Calculated properties

Nb3WO8 (C2/m), +1.5% uniaxial strain along [010] | PBEsol (remark: doubtful: the average over energy may be far from the value at the Fermi level itself, and can even change the other way) | DOS within ~0.4 eV of EF 0.468 states/eV per atom
HfZrGe2O8 (P422, tetragonal), under biaxial strain of +1.2% in the (001) plane | PBEsol | average volume per atom 10.3 Å³ per atom
zinc-blende CdSe (F-43m) | r²SCAN | average volume per atom 28.9 Å³ per atom; vs expt.: CdSe (P63mc): volume 28.05 Å³/atom (diffraction)
Ga5PAs4 (R3m, rhombohedral), under biaxial strain of +1% in the (0001) plane | PBE | average volume per atom 23.5 Å³ per atom
rock-salt AgCl (Fm-3m, cubic), under biaxial strain of +2.4% in the (111) plane | MACE-MPA-0 (machine-learned potential) | wavenumber of the lowest-lying optical phonon at the Brillouin zone centre (negative if imaginary) 73.13 1/cm
10H-SiC (P3m1, trigonal), under an applied pressure of 10 GPa | r²SCAN | average volume per atom 9.9 Å³ per atom; vs expt.: SiC (P3m1) at ambient pressure: volume 10.34 Å³/atom (diffraction)
Ag2CuAl (Pmm2, orthorhombic), using the Ag2CuSn cell parameters | PBE | mean distance to the closest neighbouring atom 2.766 Å | Al-site bond length averaged over the 12 nearest neighbours 2.943 Å
Y2HfSiO7 (Cm, monoclinic) | MACE-MPA-0 (machine-learned potential) | average volume per atom 14.9 Å³ per atom
W3ZrS4Se4 (P3m1, trigonal) | PBE+D3(BJ) | DOS within ~0.4 eV of EF 0.198 states/eV per atom
CoAu2CuSn4 (P2/m, monoclinic), +1.5% uniaxial deformation along [001] | r²SCAN | DOS within ~0.2 eV of EF 0.489 states/eV per atom | E(ε) − E(0) 1.386 meV/atom | tension-positive uniaxial stress 1.387 GPa
ZrWS2 (Pmm2, orthorhombic) | GFN1-xTB (tight binding) (remark: doubtful: it relaxed to a cell whose proportions differ from the given one's by over 8%; without LO-TO splitting) | highest phonon wavenumber at q = 0 (without LO–TO splitting) 259 1/cm
TaNbCo4 (P-6m2), +1% biaxial strain in the (0001) plane | PBEsol | DOS within ~0.4 eV of EF 1.429 states/eV per atom | spin polarization near EF -6.72 % | largest atomic spin magnetic moment 0.616 Bohr magnetons | E(ε) − E(0) 2.714 meV/atom | average in-plane stress (σxx + σyy)/2 (tensile > 0) 4.035 GPa
half-Heusler ScNiSb (F-43m) | LDA | average volume per atom 17.7 Å³ per atom
MgZnO2 (R-3m) | rigid-ion Morse (force field) | energy relative to the Cm phase -95.27 meV/atom
CoPdNi2Ge4 (Pm), on the lattice of PtPdNi2Ge4 | PBE (remark: doubtful: the average over energy may be far from the value at the Fermi level itself, and can even change the other way) | DOS within ~0.2 eV of EF 0.370 states/eV per atom
CsKWF6 (I-4m2, tetragonal) | WC (remark: doubtful) | DOS within ~0.4 eV of EF 0.851 states/eV per atom
MnCoPI (P3m1, trigonal) | PBE | average volume per atom 19.3 Å³ per atom
Mo2Rh2Cu (I4mm) | SevenNet-0 (machine-learned potential) | average volume per atom 14.6 Å³ per atom
cubic K2SiF6 | PBEsol | wavenumber of the lowest-lying optical phonon at the Brillouin zone centre (negative if imaginary) 44.13 1/cm | average high-frequency dielectric constant 1.918 | long-wavelength refractive index n∞ averaged over polarisation directions 1.385 | extraordinary minus ordinary refractive index 0.000; vs expt.: refractive index 1.339 (hieratite, cubic, at 589 nm)
Cd6S2Se3Te (P3m1, trigonal) | MACE-MPA-0 (machine-learned potential) | elastic stiffness constant C44 11.56 GPa | ν (Hill average) 0.352 | longitudinal wave velocity of the polycrystalline aggregate 3.373 km s⁻¹ | transverse acoustic velocity vT in polycrystalline form 1.610 km s⁻¹ | Debye temperature from elastic constants 173.6 K
MnCo4Ni3 (P-4m2) | PBEsol | total magnetic moment per atom 1.40 μ_B/atom
GeBiSbTe4, sheet, -2% uniaxial strain in its plane, at right angles to a shortest lattice vector | PBE (remark: doubtful) | EA 4.78 eV
V3MoO6 (R3, rhombohedral) | SCAN | DOS within ~0.2 eV of EF 0.615 states/eV per atom | spin polarization near EF 39.74 % | largest atomic spin magnetic moment 1.787 Bohr magnetons
LiNbO3-type ZnGeO3 | PBEsol | average volume per atom 9.8 Å³ per atom